With MACE-MPA-0 (machine-learned potential), we obtain for Ru3NiSr2Ge4 in C222, no. 21 a volume per atom of 19.7 Å^3/atom. Calculations on Zn4AgAu2 in R-3m, no. 166 with DFT-r2SCAN yield a volume per atom of 16.6 Å^3/atom. With DFT-PBEsol, we obtain for Co3Nb4 in P6/mmm, no. 191 a volume per atom of 14.1 Å^3/atom. Calculations on Mg4Pt2GaSi in P-6m2 with DFT-r2SCAN yield a volume per atom of 17.3 Å^3/atom. With DFT (LDA), we obtain for stannite-type SnZnCu2S4 a volume per atom of 18.8 Å^3/atom. Experimentally, SnZnCu2S4 (I-4) has a volume of 20.02 Å³/atom (293 K, diffraction). With DFT-r2SCAN, we obtain for Ca2SnO4 in I4/mmm a volume per atom of 13.8 Å^3/atom. In the lab, Ca2SnO4 (Pbam) shows a volume of 13.02 Å³/atom (diffraction). With DFT-PBEsol, we obtain for Fe8Sn in I4/mmm a volume per atom of 11.2 Å^3/atom. Calculations on Ru2CuAl3 in Pmma with DFT-PBEsol yield a volume per atom of 13.1 Å^3/atom.